Simulation summary

Q: What does DFT (PBE) give for LuPdZnAl (space group F-43m)?
A: The minimum optical phonon frequency ω_min at the Γ point (imaginary modes negative) is 93.54 cm⁻¹.

Q: What does SevenNet-0 (machine-learned potential) give for CeOSe (space group F-43m, #216)?
A: The minimum optical phonon frequency ω_min at the Γ point (imaginary modes negative) is -138.5 cm⁻¹.

Q: What does r2SCAN meta-GGA give for CrB (space group Cmcm) (+2% uniaxial strain along [010], other dimensions held)?
A: The minimum optical phonon frequency ω_min at the Γ point (imaginary modes negative) is 273.1 cm⁻¹.

Task: estimate the DFT (PBEsol) result for FeNaO6Sc2 (space group R-3, #148).
Answer: minimum optical phonon frequency ω_min at the Γ point (imaginary modes negative) 156.6 cm⁻¹

Q: What does DFT (PBEsol) give for Al2PSb (space group P-4m2, #115)?
A: The minimum optical phonon frequency ω_min at the Γ point (imaginary modes negative) is 91.31 cm⁻¹.

Task: estimate the SevenNet-0 (machine-learned potential) result for Hf2V2WMo (space group C2/m).
Answer: minimum optical phonon frequency ω_min at the Γ point (imaginary modes negative) 45.91 cm⁻¹

Q: What does PET-OMat-S (machine-learned potential) give for InNi2Sb (space group Pmn2_1, #31)?
A: The minimum optical phonon frequency ω_min at the Γ point (imaginary modes negative) is 77.81 cm⁻¹.

Task: estimate the PET-OMat-S (machine-learned potential) result for B4CdCo4Pb (space group Cmmm, #65).
Answer: minimum optical phonon frequency ω_min at the Γ point (imaginary modes negative) -33.89 cm⁻¹

Q: What does PET-OMat-S (machine-learned potential) give for Rb2CdHfS4 (space group P-6m2)?
A: The minimum optical phonon frequency ω_min at the Γ point (imaginary modes negative) is 19.58 cm⁻¹.

Q: What does rev-vdW-DF2 give for BrIn (space group Cmcm, #63) (+2% uniaxial strain along [100], other dimensions held)?
A: The minimum optical phonon frequency ω_min at the Γ point (imaginary modes negative) is 22.58 cm⁻¹.

Task: estimate the PET-OMat-S (machine-learned potential) result for Co4N (space group Pm-3m).
Answer: minimum optical phonon frequency ω_min at the Γ point (imaginary modes negative) 106.5 cm⁻¹

Q: What does PET-OMat-S (machine-learned potential) give for La2NiPdSi4 (space group Amm2, #38)?
A: The minimum optical phonon frequency ω_min at the Γ point (imaginary modes negative) is 47.65 cm⁻¹.

Task: estimate the DFT (PBEsol) result for 15R-CSi.
Answer: minimum optical phonon frequency ω_min at the Γ point (imaginary modes negative) 161.4 cm⁻¹, mean clamped-ion dielectric constant 7.185, n_avg (long-wavelength limit, mean over directions) 2.680 and signed birefringence (n_ε − n_ω) 0.051
In the lab, it shows an electronic permittivity of 6.52 (15R, in the basal plane, 300 K) and a refractive index of 2.69 (15R, at 589.5 nm, along c, 300 K). In the lab, CSi (15-layer polytype, R3m) shows a size of the birefringence of 0.0474 (doped, at 584 nm, interference fringes in a prism).

Task: estimate the DFT (PBE) result for SiZrO4 (space group I-4m2) (-2.4% biaxial strain in the (001) plane).
Answer: minimum optical phonon frequency ω_min at the Γ point (imaginary modes negative) 183.3 cm⁻¹

Q: What does DFT (PBEsol) give for Al2BaCa3Nb2O12 (space group I4mm, #107)?
A: The minimum optical phonon frequency ω_min at the Γ point (imaginary modes negative) is -178.4 cm⁻¹.

Q: What does DFT-LDA give for HgTe5Zn4 (space group Imm2, #44)?
A: The minimum optical phonon frequency ω_min at the Γ point (imaginary modes negative) is 27.99 cm⁻¹.